Computed values

Task: estimate the DFT (PBEsol) result for In6PNAs4 in Pmm2, no. 25 (1 + 1 superlattice).
Answer: E_form -0.10 eV per atom

Task: estimate the PET-OMat-S (machine-learned potential) result for AlB2-type tantalum diboride in P6/mmm, no. 191.
Answer: average volume per atom 9.2 Å³ per atom
When it is measured, the volume is 8.90 Å³/atom (diffraction).

Q: What does DFT (PBEsol) give for GeSi2 in I41/amd?
A: The single-crystal elastic constant C44 is 70.81 GPa, the Hill-averaged Poisson ratio is 0.220, the Vickers hardness predicted by an empirical model is 8.881 GPa, the polycrystalline longitudinal elastic wave velocity v_l is 6.921 km s⁻¹, the v_t (polycrystal) is 4.146 km s⁻¹ and the θ_D from the mean sound velocity is 496.3 K.

Task: estimate the HSE06 hybrid DFT result for a sheet of InGaS2 (two layers, turned 180°, S over S).
Answer: calculated minimum direct energy gap 2.632 eV

Q: What does PBE+D3(BJ) give for a freestanding sheet of GeSSe (two layers, parallel, Se over Ge)?
A: The interlayer binding energy of the bilayer is 0.321 J m⁻².

Q: What does PBE+D3(BJ) give for MoWSe2Te2 in P-6m2 (1 + 1 superlattice)?
A: The single-crystal elastic constant C13 is 15.03 GPa, the single-crystal elastic constant C33 is 71.36 GPa, the single-crystal elastic constant C44 is 28.14 GPa and the Hill-averaged Poisson ratio is 0.181.

Task: estimate the rev-vdW-DF2 result for ordered Hg0.5Zn0.5Se0.5S0.5 in P3m1, no. 156 (remark: doubtful: it includes the strain energy of another functional's geometry).
Answer: E_form -0.46 eV per atom

Task: estimate the PBE+D3(BJ) result for a sheet of BiSbTe3 (two layers, turned 180°, Te over Te) (remark: doubtful).
Answer: electron affinity (EA) 4.30 eV

Q: What does r2SCAN meta-GGA give for Cu (copper) in Fm-3m, no. 225?
A: The average volume per atom is 11.5 Å³ per atom.
As measured, it has a volume of 11.49 Å³/atom (180 K, diffraction).

Q: What does rev-vdW-DF2 give for a freestanding sheet of PbBr2 (plumbous bromide) (two layers, parallel, Br over Br)?
A: The electron affinity (EA) is 4.46 eV.

Task: estimate the SevenNet-l3i5 (machine-learned potential) result for ordered HfSi0.5Ge0.5O4 in Cmmm, no. 65 (2 + 2 superlattice).
Answer: average volume per atom 10.8 Å³ per atom

Q: What does DFT (PBEsol) give for ordered Al0.5Ga0.5As in P3m1, no. 156 (3 + 3 superlattice)?
A: The average volume per atom is 23.0 Å³ per atom.

Task: estimate the rev-vdW-DF2 result for Ti2MoWSe8 in P-6m2 (1 + 1 superlattice).
Answer: E_form -0.81 eV per atom

Task: estimate the DFT-LDA result for a freestanding sheet of MoTe2 (molybdenum(IV) telluride) (two layers, turned 180°, Te over Mo).
Answer: electron affinity (EA) 4.05 eV

Task: estimate the PET-OMat-S (machine-learned potential) result for ordered Al0.25In0.25Ga0.5Sb in P-4m2, no. 115 (2 + 2 superlattice).
Answer: average volume per atom 31.6 Å³ per atom

Q: What does PET-MAD-S 1.6 (machine-learned potential) give for BaCdAsF in P4/nmm, no. 129?
A: The average volume per atom is 23.5 Å³ per atom.

Task: estimate the rev-vdW-DF2 result for a sheet of CrPI (two layers, turned 180°, P over a hollow).
Answer: N(E) within ~0.2 eV of E_F 0.630 states/eV per atom, electron spin polarization in an energy window around E_F 99.03 %, largest local magnetic moment (spin contribution) 2.362 μB and interlayer binding energy of the bilayer 0.536 J m⁻²

Task: estimate the SevenNet-l3i5+D3(BJ) (machine-learned potential) result for a freestanding sheet of Bi2Se2Te (two layers, parallel, Se over Te).
Answer: interlayer binding energy of the bilayer 0.401 J m⁻²

Q: What does PBE+D3(BJ) give for 1T-TiSeS in P3m1 (1 + 1 superlattice) (remark: doubtful)?
A: The N(E) within ~0.4 eV of E_F is 0.280 states/eV per atom.

Q: What does DFT (PBE) give for the barium titanium ruthenium oxide Ba2TiRuO6 in P4/mmm, no. 123?
A: The N(E) within ~0.4 eV of E_F is 0.349 states/eV per atom.

Q: What does DFT-LDA give for Zr4C2SeS in P-6m2 (1 + 1 superlattice)?
A: The E_form is -1.48 eV per atom.

Q: What does DFT (PBEsol) give for Mg3AsP in P3m1 (1 + 1 superlattice)?
A: The effective mass of electrons is 0.32 m₀.

Q: What does r2SCAN meta-GGA give for SrNaHg2 in Fm-3m?
A: The N(E) within ~0.4 eV of E_F is 0.717 states/eV per atom.

Q: What does PBE0@PBE give for ordered AgTa0.5Nb0.5O3 in R-3, no. 148 (1 + 1 superlattice)?
A: The calculated bandgap energy is 4.25 eV.

Q: What does DFT (PBE) give for Ba2SnPbAs2I2 in Pmm2 (1 + 1 superlattice)?
A: The average volume per atom is 51.1 Å³ per atom.

Task: estimate the HSE06 hybrid DFT result for a freestanding sheet of MoSTe (remark: doubtful).
Answer: electron affinity (EA) 4.65 eV

Task: estimate the HSE06 hybrid DFT result for a freestanding sheet of lead bismuth telluride PbBi2Te4 (two layers, parallel, Te over a deeper Te).
Answer: ionization energy 5.30 eV

Q: What does EAM (force field) give for AgCuAl intermetallic in I4mm, no. 107?
A: The average volume per atom is 15.7 Å³ per atom.

Task: estimate the DFT (PBEsol) result for TaNb3As2P2 in Pmm2.
Answer: lattice constant a 3.371 Å, lattice parameter b 3.379 Å, unit-cell edge length c 11.47 Å, mass per unit volume 8.536 g/cc, mean NN distance 2.549 Å and mean interatomic distance between arsenic and its 6 nearest neighbouring atoms 2.588 Å

Task: estimate the DFT (PBEsol) result for ordered In0.5Ga0.5Sb in P3m1, no. 156 (4 + 4 superlattice).
Answer: average volume per atom 31.6 Å³ per atom

Q: What does r2SCAN meta-GGA give for the niobium tungsten chromium phosphide NbW2CrP2 in P4mm, no. 99 (remark: doubtful: it includes the strain energy of another functional's geometry)?
A: The E_form is -0.22 eV per atom.

Q: What does r2SCAN+D3(BJ) give for a sheet of Bi2SeTe2 (two layers, turned 180°, Te over Se)?
A: The interlayer binding energy of the bilayer is 0.178 J m⁻².